DFT results

HfS₃ (hafnium trisulphide) (space group P2₁/m), under +1.8% shear between [100] and [010]
functional: HSE06+D3
remark: without LO-TO splitting
highest phonon wavenumber at q = 0 (without LO–TO splitting): 554 cm^-1
experimental value: unstrained HfS3 (monoclinic P2_1/m, P21/m): highest zone-centre phonon 524 cm⁻¹ (single crystal, 300 K, Raman)